Calculated properties

* B19 WIr (space group Pmma): r2SCAN lattice constant a 4.460 Å, lattice constant b 2.774 Å, lattice constant c 4.836 Å, density 20.88 g/cm³, mean distance to the nearest neighbour 2.724 Å, shortest distance from W to its first shell of neighbours 2.724 Å [measured: a = 4.452, b = 2.76, c = 4.811 Å (on the paper's own axes)]
* Pb3ZrNb2O9 (space group P4/mmm), +1% biaxial strain in the (001) plane: r2SCAN lattice constant a 4.131 Å, lattice constant c 12.22 Å, density 8.300 g/cm³, mean distance to the nearest neighbour 2.211 Å, shortest distance from Zr to its first shell of neighbours 2.065 Å, longest distance from Zr to its first shell of neighbours 2.097 Å
* NbWSe2Te2 (space group P3m1): rev-vdW-DF2 lattice constant a 3.488 Å, lattice constant c 13.41 Å, density 8.104 g/cm³, mean distance to the nearest neighbour 2.644 Å, shortest distance from Te to its first shell of neighbours 2.740 Å, longest distance from Te to its first shell of neighbours 2.796 Å
* 2H-SiGe: PBE lattice constant a 3.952 Å, lattice constant c 6.527 Å, density 3.789 g/cm³, mean distance to the nearest neighbour 2.425 Å
* Pb2Sn2Se2TeS (space group P4/mmm): PBEsol lattice constant a 4.303 Å, lattice constant c 12.07 Å, density 7.202 g/cm³, mean distance to the nearest neighbour 2.955 Å
* RuCoNiSi6 (space group P3m1), -1.5% uniaxial strain along [0001]: PBE lattice constant a 3.858 Å, lattice constant c 9.548 Å, density 5.224 g/cm³, mean distance to the nearest neighbour 2.329 Å, shortest distance from Ru to its first shell of neighbours 2.398 Å, longest distance from Ru to its first shell of neighbours 2.498 Å
* VF2 (space group P42/mnm): PBE lattice constant a 4.829 Å, lattice constant c 3.286 Å, density 3.854 g/cm³, mean distance to the nearest neighbour 2.093 Å [measured: a = 4.8, c = 3.24 Å (rutile, X-ray diffraction), density 3960 kg/m³ (tetragonal)]
* paraelectric LiNbO3 (space group R-3c), at 8 GPa: PBEsol lattice constant a 5.105 Å, lattice constant c 13.42 Å, density 4.863 g/cm³, mean distance to the nearest neighbour 1.913 Å, shortest distance from Li to its first shell of neighbours 1.901 Å, longest distance from Li to its first shell of neighbours 1.901 Å [measured: LiNbO3 (R-3c) at ambient pressure: a = 5.138, c = 13.499 Å (diffraction); LiNbO3 (trigonal, R3c) at ambient pressure: density 4.64 g/cm³ (X-ray density)]
* FeO (space group I-4m2), at 1.5 GPa: LDA (remark: doubtful) lattice constant a 3.095 Å, lattice constant c 4.207 Å, change in volume -1.199 %
* In2O3 (space group P3121), -0.5% biaxial strain in the (11-20) plane: r2SCAN lattice constant a 5.351 Å, lattice constant c 7.353 Å, density 7.549 g/cm³, mean distance to the nearest neighbour 2.137 Å, shortest distance from O to its first shell of neighbours 2.118 Å, longest distance from O to its first shell of neighbours 2.239 Å [measured: unstrained In2O3 (cubic, Ia-3): density 7.18 g/cm³ (298 K)]
* TiNbS4 (space group R-3m): PBEsol lattice constant a 4.511 Å, lattice constant c 16.21 Å, density 4.692 g/cm³, mean distance to the nearest neighbour 2.448 Å, shortest distance from Nb to another atom 2.459 Å
* Pb2MgSSe2 (space group Immm), +2% biaxial strain in the (010) plane: PBEsol lattice constant a 4.136 Å, lattice constant b 5.938 Å, lattice constant c 12.68 Å, density 6.703 g/cm³, mean distance to the nearest neighbour 2.840 Å, shortest distance from Se to its first shell of neighbours 2.775 Å
* MoSiC2 (space group P3m1), at 8 GPa: PBEsol lattice constant a 3.058 Å, lattice constant c 10.90 Å, density 5.569 g/cm³, mean distance to the nearest neighbour 1.905 Å, shortest distance from C to its first shell of neighbours 1.859 Å, longest distance from C to its first shell of neighbours 2.077 Å
* WMo2ReS8 (space group P3m1), +1.5% biaxial strain in the (0001) plane: PBE+D3(BJ) lattice constant a 3.195 Å, lattice constant c 23.86 Å, density 6.444 g/cm³, mean distance to the nearest neighbour 2.406 Å, shortest distance from Mo to its first shell of neighbours 2.410 Å, longest distance from Mo to its first shell of neighbours 2.411 Å
* WTaS4 (space group P21/m), at 6 GPa: PBE+D3(BJ) lattice constant a 5.619 Å, lattice constant b 3.204 Å, lattice constant c 11.36 Å, density 8.102 g/cm³, mean distance to the nearest neighbour 2.416 Å, mean distance from the Ta site to its 8 nearest neighbours 2.630 Å
* Ba4Zn2AsPBi2 (space group Cm), +3% biaxial strain in the (001) plane: PBE lattice constant a 16.07 Å, lattice constant b 7.092 Å, lattice constant c 7.084 Å, density 5.602 g/cm³, mean distance to the nearest neighbour 2.951 Å, shortest distance from Bi to its first shell of neighbours 2.932 Å
* SnPb3SSe2Te (space group Pmmm): PBEsol lattice constant a 4.307 Å, lattice constant b 6.113 Å, lattice constant c 8.631 Å, density 7.732 g/cm³, mean distance to the nearest neighbour 2.994 Å
* Ti3Co2Al2 (space group C2/m), +0.75% biaxial strain in the (001) plane: PBEsol lattice constant a 10.46 Å, lattice constant b 2.916 Å, lattice constant c 6.547 Å, density 5.409 g/cm³, mean distance to the nearest neighbour 2.516 Å, shortest distance from Al to its first shell of neighbours 2.474 Å
* B1 PbSe: PBE lattice constant a 6.218 Å, density 7.906 g/cm³, mean distance to the nearest neighbour 3.109 Å [measured: a = 6.124 Å, density 8.15 g/cm³ (300 K)]
* SrLaGaO4 (space group I4mm), +0.75% biaxial strain in the (110) plane: PBEsol lattice constant a 3.843 Å, lattice constant c 12.57 Å, density 6.443 g/cm³, mean distance to the nearest neighbour 2.113 Å, shortest distance from La to its first shell of neighbours 2.381 Å, longest distance from La to its first shell of neighbours 2.753 Å [measured: unstrained SrLaGaO4 (K2NiF4 type, I4/mmm): density 6.388 g/cm³]
* rhombohedral NdOF: PBEsol lattice constant a 3.911 Å, lattice constant c 19.48 Å, density 6.921 g/cm³, mean distance to the nearest neighbour 2.372 Å, shortest distance from O to its first shell of neighbours 2.314 Å, longest distance from O to its first shell of neighbours 2.340 Å [measured: a = 3.953, c = 19.702 Å (β, rhombohedral); NdOF (phase not stated): density 6.69 g/cm³]
* LiBiO2 (space group R-3m): PBE lattice constant a 3.470 Å, lattice constant c 15.88 Å, density 7.457 g/cm³, mean distance to the nearest neighbour 2.389 Å
* TaWMo2P4 (space group Amm2), +2% biaxial strain in the (001) plane: r2SCAN lattice constant a 3.318 Å, lattice constant b 6.566 Å, lattice constant c 11.12 Å, density 9.331 g/cm³, mean distance to the nearest neighbour 2.482 Å, shortest distance from P to its first shell of neighbours 2.468 Å
* Sr3HfRuO7 (space group I4mm), +0.8% biaxial strain in the (001) plane: PBE lattice constant a 4.084 Å, lattice constant c 20.70 Å, density 6.295 g/cm³, mean distance to the nearest neighbour 2.163 Å, shortest distance from Sr to its first shell of neighbours 2.418 Å, longest distance from Sr to its first shell of neighbours 2.939 Å